{"compound": "AcTe (actinium telluride)", "space_group": "Fm3̄m", "system": "(1 0 0) face", "method": "r2SCAN+rVV10", "surface formation energy [J/m2]": 0.5}
{"compound": "Nb₃Al₃C (niobium aluminum carbide)", "space_group": "Fd3̄m", "method": "r2SCAN meta-GGA", "magnetic moment per atom [Bohr magnetons per atom]": 0.0}
{"compound": "LaGaAl₃ intermetallic", "space_group": "I4mm", "method": "r2SCAN meta-GGA", "density ρ [g/cm^3]": 4.65, "E_compound − E_competing phases [meV/atom]": -2, "cohesive energy Ec [eV per atom]": 3.98, "total DOS at the Fermi energy [per eV per atom]": 0.50}
{"compound": "Ca₇MgV₈O₁₆ (calcium magnesium vanadium oxide)", "space_group": "C2/m", "method": "r2SCAN meta-GGA", "shear modulus μ [GPa]": 98, "Young's modulus of elasticity [GPa]": 243}
{"compound": "Al2TeSe2", "space_group": "I41md", "system": "(110) surface", "method": "r2SCAN meta-GGA", "surface formation energy [J/m2]": 0.4}
{"compound": "PbHo₂Te₄ (lead holmium telluride)", "space_group": "P2/m", "system": "(1 1 1) face", "method": "r2SCAN meta-GGA", "surface formation energy [J/m2]": 0.3}
{"compound": "barium aluminate (BaAl₂O₄)", "space_group": "Pnma", "method": "HSE06 hybrid DFT", "calculated bandgap [eV]": 4.4, "expt.": "BaAl2O4 (P63): optical gap 6.5 eV (roughly, at 10 K, by ultraviolet excitation spectroscopy, on a powder)"}
{"compound": "LuMgCrS₄ (lutetium magnesium chromium sulfide)", "space_group": "Imma", "method": "r2SCAN+rVV10", "site magnetic moment (max.) [Bohr magnetons]": 2.79, "magnetization [T]": 0.00, "E(lowest non-FM order) − E(FM) [meV per magnetic atom]": -6}
{"compound": "Ti₂AsPo₂", "space_group": "R3̄m", "system": "(0001) face", "method": "r2SCAN+rVV10", "surface formation energy [J/m2]": 0.2}
{"compound": "Cd₂ZnSe₃ (cadmium zinc selenide)", "space_group": "Imm2", "method": "r2SCAN+rVV10", "bulk modulus [GPa]": 58}
{"compound": "CaSi₂B₂O₈", "space_group": "Pnma", "method": "HSE06 hybrid DFT", "calculated bandgap [eV]": 7.7}
{"compound": "LaCoIn₄ intermetallic", "space_group": "Cmcm", "method": "r2SCAN meta-GGA", "density ρ [g/cm^3]": 7.88, "E_compound − E_competing phases [meV/atom]": 39, "cohesive energy Ec [eV per atom]": 3.41, "total DOS at the Fermi energy [per eV per atom]": 0.40}
{"compound": "Ag16Ga8Al8Se31S", "space_group": "P1", "method": "HSEsol", "calculated bandgap [eV]": 1.8}
{"compound": "Au₂InGe (gold indium germanide)", "space_group": "Pmmn", "method": "r2SCAN meta-GGA", "formation energy from the elements [eV per atom]": -0.1}
{"compound": "HfTiB₄ (hafnium titanium boride)", "space_group": "P6/mmm", "system": "(0001) face", "method": "the study of a molecule's splitting in DFT (r2SCAN, on a path from the gas that only a learned potential relaxed)", "remark": "on the Hf side of (0001)", "r2SCAN E_act for surface dissociation of H₂O (gas-phase initial state) [eV]": 0.00}
{"compound": "LiCu2F5", "space_group": "Cmcm", "method": "r2SCAN meta-GGA", "bulk modulus [GPa]": 66}